First-principles data

Al4PAs3 (P-43m)
functional: PBEsol
remark: doubtful
average electronic part of the relative permittivity: 9.226
n∞ (orientational average): 3.038

trigonal Ga6PAs5 (P3m1)
functional: PBEsol
remark: doubtful
average electronic part of the relative permittivity: 15.48
n∞ (orientational average): 3.935

rock-salt PbTe (Fm-3m), at 1.5 GPa
functional: PBEsol
remark: doubtful
average electronic part of the relative permittivity: 32.23
n∞ (orientational average): 5.677
experimental value: PbTe (Fm-3m) at ambient pressure: refractive index = 5.48 (at 18520 nm); PbTe (rock-salt, Fm-3m) at ambient pressure: electronic permittivity = 32.6

rock-salt aluminum nitride
functional: PBE
average electronic part of the relative permittivity: 5.051
n∞ (orientational average): 2.247
optical anisotropy Δn (ne − no): 0.000
experimental value: AlN (P63mc): electronic permittivity = 4.6; AlN (phase not stated): refractive index = 2.2 (single crystal, approximate, nearly constant over 400-600 nm)

CsCl-type cesium bromide (Pm-3m)
functional: PBE+D3(BJ)
average electronic part of the relative permittivity: 2.929
n∞ (orientational average): 1.712
optical anisotropy Δn (ne − no): 0.000
experimental value: electronic permittivity = 2.78, refractive index = 1.6984 (at 589.3 nm)

tetragonal hafnium titanate (I-4m2), +2% isotropic strain within the (001) plane
functional: PBEsol
average electronic part of the relative permittivity: 5.470
n∞ (orientational average): 2.339
optical anisotropy Δn (ne − no): -0.138
experimental value: HfTiO4 (orthorhombic, Pbcn): refractive index = 2.08 (film, at 550 nm, as deposited, XPS Hf:Ti 0.48:0.52)

B1 gallium nitride
functional: PBE
average electronic part of the relative permittivity: 8.668
experimental value: GaN (P63mc): electronic permittivity = 5.35

zinc-blende BP (F-43m), -1.5% biaxial strain in the (111) plane
functional: PBE
average electronic part of the relative permittivity: 9.151
n∞ (orientational average): 3.025
optical anisotropy Δn (ne − no): 0.031
experimental value: unstrained BP (zinc-blende, F-43m): electronic permittivity = 8.2; unstrained BP (zincblende, F-43m): refractive index = 3.1 (300 K)

trigonal Cd2ZnS2Se (P3m1), uniaxial strain ε = +1.2% along [11-20]
functional: PBE
remark: doubtful
average electronic part of the relative permittivity: 6.720
n∞ (orientational average): 2.592

trigonal GaB2N2P (P3m1)
functional: PBEsol
remark: doubtful
average electronic part of the relative permittivity: 7.195
n∞ (orientational average): 2.682

trigonal C2Si (P3m1)
functional: PBEsol
average electronic part of the relative permittivity: 7.118
n∞ (orientational average): 2.668
optical anisotropy Δn (ne − no): -0.041

orthorhombic InAl2PAs2 (Imm2), ε_biax = +2.4% in the (010) plane, all other strains zero
functional: PBE
remark: doubtful
average electronic part of the relative permittivity: 10.89
n∞ (orientational average): 3.299

NbSe2Br2 (C2/m), +1.2% biaxial strain in the (001) plane
functional: PBE+D3(BJ)
remark: doubtful
average electronic part of the relative permittivity: 7.308
n∞ (orientational average): 2.703

monoclinic CuSbCl4 (P2/m)
functional: PBE+D3(BJ)
remark: doubtful
average electronic part of the relative permittivity: 5.172

orthorhombic Sn3SiO8 (Cmmm)
functional: PBEsol
remark: doubtful
average electronic part of the relative permittivity: 4.403
n∞ (orientational average): 2.098

rhombohedral cadmium zinc tin oxide (CdZnSn2O6) (R3)
functional: PBE
average electronic part of the relative permittivity: 4.740
n∞ (orientational average): 2.177
lowest q = 0 optical phonon frequency ν_opt (minus sign if imaginary): 98.71 cm-1

monoclinic magnesium cadmium zinc oxide (Mg2CdZnO4) (Pm)
functional: PBEsol
remark: doubtful
average electronic part of the relative permittivity: 4.179
n∞ (orientational average): 2.044

rhombohedral ZrSiC2 (R3m), uniaxial strain ε = +0.8% along [0001]
functional: PBEsol
remark: doubtful
average electronic part of the relative permittivity: 14.91
n∞ (orientational average): 3.861

trigonal magnesium cadmium zinc selenide (MgCdZnSe3) (P3m1), at the lattice parameters of MgCdZnS3
functional: PBEsol
average electronic part of the relative permittivity: 6.377
n∞ (orientational average): 2.525

ZnRh2O4 (Fd-3m)
functional: PBE
remark: doubtful
average electronic part of the relative permittivity: 8.919
n∞ (orientational average): 2.986

orthorhombic SrCdAsI (Pmm2)
functional: PBEsol
remark: doubtful
average electronic part of the relative permittivity: 6.160
n∞ (orientational average): 2.482

GaP (R-3m), -2.4% biaxial strain in the (10-10) plane
functional: PBE
remark: doubtful
average electronic part of the relative permittivity: 12.28
n∞ (orientational average): 3.504
experimental value: unstrained GaP (F-43m): refractive index = 3.2 (optical region); unstrained GaP (zincblende, F-43m): electronic permittivity = 9.11 (300 K, derived from refractive index data)

2H-WSe2 (P63/mmc), +3% biaxial strain in the (0001) plane, other dimensions held
functional: PBE+D3(BJ)
remark: doubtful
average electronic part of the relative permittivity: 13.19

trigonal magnesium zinc oxide (MgZnO2) (P3m1), -1.5% isotropic strain within the (0001) plane
functional: r²SCAN
average electronic part of the relative permittivity: 3.449
n∞ (orientational average): 1.857

trigonal indium gallium phosphide (InGa2P3) (P3m1), +1% isotropic strain within the (0001) plane
functional: PBEsol
remark: doubtful
average electronic part of the relative permittivity: 11.36
n∞ (orientational average): 3.370

trigonal CdZn2SSe2 (P3m1)
functional: r2SCAN+D3(BJ)
average electronic part of the relative permittivity: 6.125
n∞ (orientational average): 2.475

cubic diamond (carbon), under 4 GPa pressure
functional: PBE
average electronic part of the relative permittivity: 5.843
n∞ (orientational average): 2.417
optical anisotropy Δn (ne − no): 0.000
experimental value: C (diamond, Fd-3m) at ambient pressure: electronic permittivity = 5.5 (300 K), refractive index = 2.42 (at 514.5 nm); C (graphite, P63/mmc) at ambient pressure: size of the birefringence = 0.5 (single crystal)

ZrS2 (P42/nmc)
functional: LDA
remark: doubtful
average electronic part of the relative permittivity: 15.91
n∞ (orientational average): 3.989
experimental value: ZrS2 (P-3m1): electronic permittivity = 9.23 (in the basal plane, infrared reflectivity), refractive index = 3.14 (in the basal plane)

monoclinic copper indium aluminum oxide (Cu2InAlO4) (C2/m)
functional: PBE
remark: doubtful
average electronic part of the relative permittivity: 5.385

CsAuTe (Pmma), -1.2% biaxial strain in the (001) plane
functional: PBEsol
remark: doubtful
average electronic part of the relative permittivity: 6.938
n∞ (orientational average): 2.634

tetragonal barium molybdenum selenide (BaMoSe4) (I4_1/a)
functional: PBEsol
remark: doubtful
average electronic part of the relative permittivity: 9.648
n∞ (orientational average): 3.106

Ga2PAs (P-4m2), +1% biaxial strain in the (100) plane
functional: PBEsol
remark: doubtful
average electronic part of the relative permittivity: 12.32
n∞ (orientational average): 3.510